Calculations on As1 Co1 S1 [Pca21, no. 29] (temperature: 300) with Boltzmann equation in r2SCAN+rVV10 yield an average lattice thermal conductivity at room temperature (r2SCAN+rVV10) of 31.9 W/(m·K), a minimum principal component of κph(300 K) from the BTE at the r²SCAN level of 29.33 W/(m·K), a ratio of κL in the most conductive direction to that in the least conductive at room temperature (Boltzmann transport, r²SCAN) of 1.19, a mean relative phonon linewidth at room temperature (BTE, r2SCAN) of 0.22 % and a r2SCAN BTE coherent share of κ_lat at room temperature of 0.36 %.
With DFT (r2SCAN), we obtain for ordered Zr0.75Ti0.25Te [P-6m2, no. 187] an atomic volume of 23.6 Å^3/atom.
Calculations on Mo1 O6 Sb2 [P-1, no. 2] with r2SCAN+rVV10 yield an atomic volume of 13.9 Å^3/atom. Experiment gives it a volume of 14.05 Å³/atom (diffraction).
Calculations on Ba2 O6 Sb1 Sn1 [Fm-3m, no. 225] with DFT (r2SCAN) yield a minimum plasma frequency over polarization directions of 3.66 eV, a middle principal plasma frequency normalised by the highest of 1, an α_sol (flat surface) of 59 %, a daylight transmittance at a film thickness of 200 nm of 41 %, a plasmonic quality factor −ε1/ε2 at 555 nm of 0.00 and a spectral reflectance at 555 nm of 1 %.
With r2SCAN+rVV10, we obtain for the (100) face of Hg1 Li1 Rb1 Te2 [Pnma, no. 62] a γ_surf of 0.33 J m⁻².
With r2SCAN+U, we obtain for Al1 Cr1 O8 V2 [C2/m, no. 12] an atomic volume of 11.2 Å^3/atom.
Calculations on ordered Mg0.5Cd0.5S [I-42d, no. 122] with ensemble Monte Carlo (on r2SCAN's valleys corrected by HSE06) yield a drop in electron drift velocity from its peak to its value at twice the peak field of 33 %, an electron peak velocity v_peak of 1.83 10⁷ cm/s, an electric field to reach 90% of the maximum electron drift velocity of 91 kV/cm, a MC-simulated electron mobility μn along the applied field of 290 cm²/(V s), a field Ep at the maximum of the electron velocity-field characteristic of 120 kV/cm and an average electron energy at 100 kV/cm of 0.255 eV.
Calculations on Ag5 F20 Ta3 [Cmm2, no. 35] with hybrid DFT (HSE06) yield a net magnetic moment μ of 0.00 Bohr magnetons per atom.
With Boltzmann equation in r2SCAN+U, we obtain for Cu1 K1 O2 [Cmcm, no. 63] (temperature: 300) a Tr(κph)/3 at room temperature from the phonon Boltzmann equation at the r2SCAN+U level of 6.23 W/(m·K), a smallest principal value of the r2SCAN+U lattice thermal conductivity tensor at room temperature of 2.08 W/(m·K), a ratio of the largest to the smallest principal lattice thermal conductivity at room temperature in r2SCAN with a Hubbard U correction of 6.4, an average frequency-normalised phonon broadening at room temperature at the r2SCAN+U level of 2.5 % and a coherence fraction κC/κL at room temperature (r2SCAN+U, BTE) of 4.11 %.
With r2SCAN+rVV10, we obtain for K1 Mg2 Na3 S8 Si2 [P422, no. 89] an atomic volume of 20.9 Å^3/atom.
Calculations on Al1 N5 Nb2 Ti2 [I4/mmm, no. 139] (spin-orbit: if heavy) with DFT (r2SCAN) yield a logarithmic average phonon frequency ω_log in r2SCAN, including any spin-orbit correction of 18.6 meV, a London penetration depth λL in the clean limit of 47 nm, a clean-limit coherence length (r2SCAN, with any SOC correction) of 23 nm, a spread of the SC gap Δ(k) over the FS (r2SCAN, incl. any SOC correction) of 59 % and a r2SCAN λ⟨ω²⟩ with spin-orbit correction where applied of 1002 meV².
Calculations on SeO2 [P41212] with HSE06, on the structure from r2SCAN+rVV10 yield an optical dielectric constant ε∞ calculated with HSE06 of 4.45.